Within DFT-PBEsol, a 2D slab of Ta2SiTe2 is found to have a calculated bandgap of 0.00 eV. Sc8InGaAl2N12 (P-1) (-4.5% biaxial strain in the (001) plane, other dimensions held) was studied in DFT-PBE (remark: doubtful), where its mean electronic dielectric constant ε_∞ equals 9.567 and its directionally averaged long-wavelength refractive index equals 3.093. tetragonal perovskite TaSrNO2 (+4.5% biaxial strain in the (100) plane, other dimensions held) was studied in DFT-PBEsol, where its calculated smallest valence-to-conduction band gap at the same k-point equals 0.797 eV. Experimentally, unstrained TaSrNO2 (I4/mcm) has a band gap of 2.1 eV. Within DFT (LDA), 2H-SiC (P6_3mc, hexagonal) (started as wurtzite) is found to have a formation energy from the elements of -0.26 eV atom⁻¹. Experiment gives SiC (phase not stated) a formation enthalpy of -65.3 kJ/mol, or -0.338 eV/atom (298 K). Ga2AlN3 (P3m1) (-1% biaxial strain in the (11-20) plane) was studied in HSE06@PBE, where its calculated smallest valence-to-conduction band gap at the same k-point equals 3.858 eV. Experimentally, Ga2AlN3 (alloy, P63mc) has a band gap of 4.09 eV (film, photoluminescence peak). monoclinic AlAuS3 (Cc, monoclinic) was studied in PBE+D3(BJ) (remark: doubtful: it includes the strain energy of another functional's geometry), where its formation energy from the elements equals -0.46 eV atom⁻¹. Within DFT-PBE, wurtzite InSb is found to have a mean atomic volume of 36.4 A^3/atom. As measured, InSb (F-43m) has a volume of 33.98 Å³/atom (diffraction). B1 GaAs was studied in GFN1-xTB (tight binding), where its G_Hill equals 19.28 GPa, its Young's modulus (Voigt–Reuss–Hill average) equals 52.87 GPa and its energy difference ΔE with respect to the wurtzite phase equals 209.5 meV per atom. In the lab, GaAs (F-43m) shows a shear modulus of 46.6 GPa and a Young's modulus of 118 GPa.